Simulation summary

In experiments on AgF (phase not stated), the band gap is 2.8 eV (single crystal, indirect). At the PBEsol level, B2 AgF (remark: doubtful) shows a theoretical energy gap of 0.00 eV.
According to r2SCAN, trigonal As₃BIn₂ (P3m1, no. 156) ([0001] axis strained uniaxially by +1%) has a theoretical energy gap of 0.00 eV.
As measured, unstrained BaMn2As2 (I4/mmm) has a band gap of 0.86 eV (single crystal, infrared transmission). At the LDA level, tetragonal barium manganese arsenide BaMn₂As₂ (I4/mmm, no. 139) ((001) plane strained biaxially by +0.5%) shows a theoretical energy gap of 0.00 eV.
According to RPBE, rhombohedral manganese ruthenium oxide MnRuO₃ (R3c, no. 161) ((0001) plane strained biaxially by -2%) has a density of states within about 0.2 eV of the Fermi energy of 0.391 states/eV per atom, a degree of spin polarisation around EF of 95.69 % and a maximum site-projected spin moment of 3.418 μB.
At the PBEsol level, WTi (P21/m) shows a density of states within about 0.2 eV of the Fermi energy of 1.189 states/eV per atom, an average band velocity magnitude at EF of 3.356 10⁵ m/s, an unscreened plasma energy averaged over polarisation directions of 5.450 eV and a ρ0λ averaged over transport directions of 7.206 10⁻¹⁶ Ω m².
According to r2SCAN, BaSrZr2O6 (P4/mmm) (+2.4% uniaxial strain along [001]) has an avg. transverse strain εT of -0.456 %.
At the r2SCAN level, sudburyite (PdSb) (P6₃/mmc, no. 194) (starting from the P63/mmc structure) shows a density of states within about 0.2 eV of the Fermi energy of 0.437 states/eV per atom and an average band velocity magnitude at EF of 8.025 10⁵ m/s.
In experiments on FeSi (cubic FeSi (B20), P213) at ambient pressure, the smallest direct gap is 0.07 eV (single crystal, 7 K, spectroscopic ellipsometry). At the r2SCAN level, B20 FeSi (under 8 GPa pressure) shows a theoretical Eg (direct) of 0.336 eV.
At the LDA level, orthorhombic iron cobalt lead carbide Fe₃Co₃Pb₂C₂ (Pmmm, no. 47) shows a density of states within about 0.2 eV of the Fermi energy of 0.808 states/eV per atom, a degree of spin polarisation around EF of 1.32 % and a maximum site-projected spin moment of 0.601 μB.
At the GFN1-xTB (tight binding) level, tetragonal ordered Sb₀.₅As₂.₅Ga₂ (I-4, no. 82) shows a volume per atom of 25.2 Å3/atom.
At the PBEsol level, orthorhombic ordered W₀.₅Mo₀.₅ (Cmmm, no. 65) ((100) plane strained biaxially by +2%) shows a density of states at the Fermi level of 0.521 states/eV per atom, an average band velocity magnitude at EF of 7.766 10⁵ m/s, a strain energy per atom of 21.46 meV atom⁻¹ and an average in-plane normal stress (+ tensile, − compressive) of 11.04 GPa.
According to PBE, monoclinic lead titanium tin oxide Pb₃Ti₂SnO₉ (Cm, no. 8) has a volume per atom of 14.6 Å3/atom.
According to LDA, Sn4SSe3 (Pm) has an average electron effective mass of 0.21 m₀.
According to PBE, Cs2TaNbO6 (P4/mmm) (remark: doubtful) has an average electron effective mass of 0.41 m₀.
According to PBEsol, monoclinic As₃Sb (Pm, no. 6) has a lowest Γ-point phonon frequency excluding acoustic modes (imaginary reported as negative) of 62.73 cm-1.
At the r2SCAN level, orthorhombic ordered Mg₀.₂Zn₀.₈O (Imm2, no. 44) shows a volume per atom of 11.9 Å3/atom.